Compound & Symmetry & Case & Method & Remark & Result & lab value \\
\hline
ZnCd3S3Se & Amm2, No. 38 & - & r2SCANh & - & computed minimum direct band gap 1.912 eV; 50th-percentile optical transition energy 6.716 eV & - \\
NiCoVSi3 & R3m, No. 160 & +0.75% uniaxial strain along [1-100] & DFT-r2SCAN & doubtful: the gap is so narrow that the bands may be crossed or inverted & computed minimum direct band gap 1.002 eV & - \\
SnHgRb2Se4 & I-42m, No. 121 & on the lattice of K2HgSnSe4 & DD-r2SCANH & - & computed minimum direct band gap 2.800 eV & - \\
Rh3IrTi4As4 & P-43m, No. 215 & - & vdW-DF-cx & - & computed minimum direct band gap 0.873 eV & - \\
SnPbMg2Se2Te2 & P3m1 & -3% biaxial strain in the (0001) plane & DFT-HSE06 & - & computed minimum direct band gap 2.187 eV; 50th-percentile optical transition energy 4.616 eV; E_strain 13.38 meV atom⁻¹; average in-plane stress (tensile positive) -2.332 GPa & - \\
Ta2BaSe2S4 & Cm, No. 8 & - & DFT-r2SCAN & - & computed minimum direct band gap 1.370 eV & - \\
TlI-type SnS & - & - & DFT-HSE06 & - & computed minimum direct band gap 1.107 eV & SnS (Pnma): smallest direct gap 1.23 eV (20 K, photoreflectance) \\
CH2Br2 & C2/c & - & GW (G0W0 from HSE06) & - & computed minimum direct band gap 7.616 eV & - \\